compound  symmetry  theory  remark  result  measured
Fe  Fm3̄m  PBEsol  doubtful  elastic constant C44 279.1 GPa; Poisson's ratio (Hill average) 0.242; longitudinal speed of sound in a polycrystal 7.837 km/s; transverse speed of sound in a polycrystal 4.573 km/s; elastic Debye temperature 704.4 K  Fe (Im-3m): longitudinal speed of sound 5920 m/s (acoustic wave velocities), transverse speed of sound 3240 m/s (298 K, Armco iron), Debye temperature 453 K (calorimetric, fitted to heat capacity curve); Fe (bcc, Im-3m): Poisson's ratio 0.293
Nb₄ZrC₂N₃  R3m  PET-MAD-S 1.6 (machine-learned potential)  -  elastic constant C44 156.9 GPa  -
CuAgCo  P3m1  EAM (force field)  -  elastic constant C44 33.84 GPa; Poisson's ratio (Hill average) 0.368; longitudinal speed of sound in a polycrystal 4.458 km/s; transverse speed of sound in a polycrystal 2.037 km/s; elastic Debye temperature 285.7 K  -
AlSc₃N₄  P4/mmm  PBE+D3(BJ)-ATM  -  elastic constant C44 179.4 GPa; Poisson's ratio (Hill average) 0.190; longitudinal speed of sound in a polycrystal 10.10 km/s; transverse speed of sound in a polycrystal 6.249 km/s; elastic Debye temperature 933.5 K  -
rutile-type SiO₂  -  MACE-MPA-0 (machine-learned potential)  -  elastic constant C44 226.6 GPa; Poisson's ratio (Hill average) 0.210; longitudinal speed of sound in a polycrystal 11.60 km/s; transverse speed of sound in a polycrystal 7.029 km/s; elastic Debye temperature 1150 K  C44 252 GPa (stishovite (rutile structure), 298 K), Poisson's ratio 0.217 (single crystal, Hill average of measured single-crystal constants), longitudinal speed of sound 11.92 km/s (stishovite, 300 K), transverse speed of sound 7.36 km/s (stishovite, 298 K, isotropic average from elastic moduli), Debye temperature 1152 K (stishovite, 298 K)
Nb₃Ta₂P₅  R3̄m  PET-OMAD-S (machine-learned potential)  -  elastic constant C44 110.5 GPa; Poisson's ratio (Hill average) 0.329; longitudinal speed of sound in a polycrystal 5.659 km/s; transverse speed of sound in a polycrystal 2.860 km/s; elastic Debye temperature 378.9 K  -
BeLiAs  P4/nmm  PET-OMat-S (machine-learned potential)  -  elastic constant C44 40.12 GPa; Poisson's ratio (Hill average) 0.221; longitudinal speed of sound in a polycrystal 5.754 km/s; transverse speed of sound in a polycrystal 3.443 km/s; elastic Debye temperature 465.3 K  -
Cu2CrSnS4  I-42m  MACE-MPA-0 (machine-learned potential)  doubtful: it relaxed to a cell whose proportions differ from the given one's by over 8%  elastic constant C44 12.46 GPa; Poisson's ratio (Hill average) 0.412; longitudinal speed of sound in a polycrystal 4.203 km/s; transverse speed of sound in a polycrystal 1.628 km/s; elastic Debye temperature 200.7 K  -
Fe4Co3Pt  P4/mmm  EAM (force field)  doubtful: it relaxed to a cell whose proportions differ from the given one's by over 8%  elastic constant C44 134.2 GPa  -
SnInAgAu₂  P6̄m2  MACE-MPA-0 (machine-learned potential)  -  elastic constant C44 18.40 GPa  -
SnGe  P63mc  GFN1-xTB (tight binding)  -  elastic constant C44 19.20 GPa; Poisson's ratio (Hill average) 0.341; Vickers hardness (empirical estimate) 3.504 GPa; longitudinal speed of sound in a polycrystal 4.133 km/s; transverse speed of sound in a polycrystal 2.032 km/s; elastic Debye temperature 223.0 K  -
Co₃Ir₃Nb₂  P4̄m2  MACE-MPA-0 (machine-learned potential)  -  elastic constant C44 157.8 GPa; Poisson's ratio (Hill average) 0.302; longitudinal speed of sound in a polycrystal 5.722 km/s; transverse speed of sound in a polycrystal 3.048 km/s; elastic Debye temperature 422.5 K  -
NbMoN₂  P321  MACE-MPA-0 (machine-learned potential)  -  elastic constant C44 64.05 GPa  -
Al  Fm-3m  PBE  -  elastic constant C44 35.05 GPa; Poisson's ratio (Hill average) 0.327; longitudinal speed of sound in a polycrystal 6.657 km/s; transverse speed of sound in a polycrystal 3.372 km/s; elastic Debye temperature 442.9 K  C44 28.2 GPa (fcc, 298 K), Poisson's ratio 0.34, longitudinal speed of sound 6420 m/s, or 6.42 km/s (298 K, rolled), transverse speed of sound 3.04 km/s (polycrystal, 295 K), Debye temperature 385 K (calorimetric, fit at T near theta/2)
β′-ZnAg  -  PBE  -  elastic constant C44 54.31 GPa; Poisson's ratio (Hill average) 0.393  C44 54.8 GPa (ultrasonic pulse-echo data of Matsuo 1980)
Si3C  P-4m2  GFN1-xTB (tight binding)  -  elastic constant C44 89.40 GPa; Poisson's ratio (Hill average) 0.277; Vickers hardness (empirical estimate) 10.19 GPa; longitudinal speed of sound in a polycrystal 9.373 km/s; transverse speed of sound in a polycrystal 5.203 km/s; elastic Debye temperature 684.2 K  -
SnSrO₂S  P4/mmm  SevenNet-0 (machine-learned potential)  -  elastic constant C44 33.63 GPa; Poisson's ratio (Hill average) 0.266; longitudinal speed of sound in a polycrystal 5.931 km/s; transverse speed of sound in a polycrystal 3.348 km/s; elastic Debye temperature 428.2 K  -
Au  -  PBEsol  -  elastic constant C44 35.40 GPa  C44 42 GPa (cubic, single crystal, 296.5 K)
Ag₂Co₃Eu  P6/mmm  PET-OMat-S (machine-learned potential)  -  elastic constant C44 40.81 GPa  -
Al₅InN₅Sb  P3m1  MACE-MPA-0 (machine-learned potential)  -  elastic constant C44 24.08 GPa  -
Al₂SeS  P6₃mc  PET-MAD-S 1.6+D3(BJ) (machine-learned potential)  -  elastic constant C44 7.81 GPa; Poisson's ratio (Hill average) 0.261  -
PdCo₃Si₄  R3  GFN1-xTB (tight binding)  -  elastic constant C44 59.43 GPa  -
Al₂Cu₃Ni₃  P4̄m2  EAM (force field)  -  elastic constant C44 44.78 GPa; Poisson's ratio (Hill average) 0.326; longitudinal speed of sound in a polycrystal 3.720 km/s; transverse speed of sound in a polycrystal 1.891 km/s; elastic Debye temperature 270.6 K  -
ZrHf₂CN₂  I4mm  MACE-MPA-0 (machine-learned potential)  -  elastic constant C44 151.0 GPa; Poisson's ratio (Hill average) 0.246; longitudinal speed of sound in a polycrystal 6.679 km/s; transverse speed of sound in a polycrystal 3.876 km/s; elastic Debye temperature 558.7 K  -